Calculated properties

high tridymite (SiO2), applied [11-20]–[0001] shear of +0.75%
functional: B1WC
calculated smallest direct gap: 7.208 eV
experiment: unstrained SiO2 (P42/mnm): optical gap = 8.75 eV (single crystal, 290 K, optical absorption threshold)

orthorhombic Pb3Hg2Se2Te3 (Immm)
functional: WC
density of states within about 0.2 eV of the Fermi level: 0.172 states/eV per atom

trigonal SnMo2S3Se3 (P3m1)
functional: r2SCAN+D3(BJ)
volume: 20.7 Å³/atom

orthorhombic ordered In0.75Ga0.25As (Amm2), +1.5% biaxial strain parallel to (001)
functional: HSE06 hybrid DFT
calculated band gap: 0.35 eV
experiment: unstrained In0.75Ga0.25As (alloy, F-43m): band gap = 0.57 eV (12 K, band-to-band photoluminescence peak)